Computed values

Calculations on Cd6Zn2SSe7 (space group P3m1) (+3% biaxial strain in the (0001) plane) with HSE06 yield a (0001) out-of-plane strain of -2.304 %.

With WC, we obtain for cubic Cu2InY (space group Fm-3m) (on the lattice of HfCu2In) a theoretical energy band gap of 0.00 eV.

With PBEsol+U, we obtain for TiO2 (space group Fd-3m) a volume of 24.6 A^3/atom. When TiO2 (P42/mnm) is measured, the volume is 10.41 Å³/atom (diffraction).

Calculations on orthorhombic Cu3La2Pd (space group Pmm2) with PBEsol yield a polycrystalline P-wave velocity of 3.644 km s⁻¹, a polycrystalline transverse sound velocity of 1.494 km s⁻¹ and a Debye temperature derived from elastic moduli of 184.4 K.